Simulation summary

cubic MoGe (001) [P2₁3, No. 198] (film thickness 9.9 Å) was studied in DFT-PBE, where its E_vac − EF equals 4.03 eV. orthorhombic VNbS₄ (100) [Cmmm, No. 65] (film thickness 8.2 Å) was studied in DFT-PBE, where its E_vac − EF equals 5.19 eV. Within DFT-PBE, orthorhombic W₂MoSi₆ (001) [C222, No. 21] (film thickness 6.6 Å) is found to have an E_vac − EF of 4.34 eV. monoclinic ZrTiGe₂Si₂ (100) [C2, No. 5] (film thickness 8.7 Å) was studied in DFT (LDA), where its E_vac − EF equals 4.30 eV. Within DFT-PBEsol, B2 CoFe (110) (film thickness 7.9 Å) is found to have an E_vac − EF of 5.01 eV. lacunar spinel GaTa₄Se₈ (001) (film thickness 5.2 Å) was studied in DFT-PBEsol, where its E_vac − EF equals 4.68 eV. An atomically thin sheet of CdI2-type TiTe₂ (N = 2 layers) was studied in DFT (LDA), where its E_vac − EF equals 5.07 eV. When TiTe2 (1T-CdI2 type, P-3m1) is measured, the work function is 5.5 eV ((001) face, very-low-energy electron diffraction). Within DFT (LDA), an atomically thin sheet of monoclinic Sc₂BiSbSe₄Te₂ [Cm, No. 8] (N = 2 layers) (remark: doubtful) is found to have an E_vac − EF of 3.38 eV.